DFT results

1. MgScRhO4 (Imma): r2SCAN meta-GGA formation energy from the elements -2.54 eV atom⁻¹
2. EuSF (P4/nmm): r2SCAN meta-GGA formation energy from the elements -2.91 eV atom⁻¹
3. LaRhSi (P213): r2SCAN+rVV10 formation energy from the elements -1.04 eV atom⁻¹
4. HfAsS4 (Pm): r2SCAN+rVV10 formation energy from the elements -0.86 eV atom⁻¹
5. CdAl2Se4 (I-42m): HSE06+D3 theoretical E_g^dir 2.88 eV, D_calc 4.69 g/cm³, energy relative to the most stable decomposition products 21 meV per atom [observed: CdAl2Se4 (I-4): band gap 3.08 eV (13 K, optical energy gap); CdAl2Se4 (tetragonal, chalcopyrite type, I-4): density 4.54 g/cm³ (calculated from X-ray cell)]
6. DyMgCoNi3 (R3m), (10-11) surface: RPBE nitrogen adsorption energy calculated with the RPBE functional -0.68 eV
7. ScGe (Cmcm): r2SCAN meta-GGA theoretical electronic band gap 0.00 eV
8. Ca2ZnO2Cl2 (I4/mmm): r2SCAN+rVV10 energy relative to the most stable decomposition products 59 meV per atom
9. Ra2ZnMoO6 (Fm-3m): r2SCAN meta-GGA theoretical electronic band gap 2.60 eV
10. CdB2O4 (P63): r2SCAN meta-GGA atomic volume 8.7 Å3/atom
11. La2MoO6 (I-42m): r2SCAN+U theoretical electronic band gap 4.00 eV [observed: band gap 3.65 eV (powder, absorption edge from reflection spectrum)]
12. spinel ZnCo2O4: r2SCAN meta-GGA modulus of rigidity 92 GPa, Young modulus 243 GPa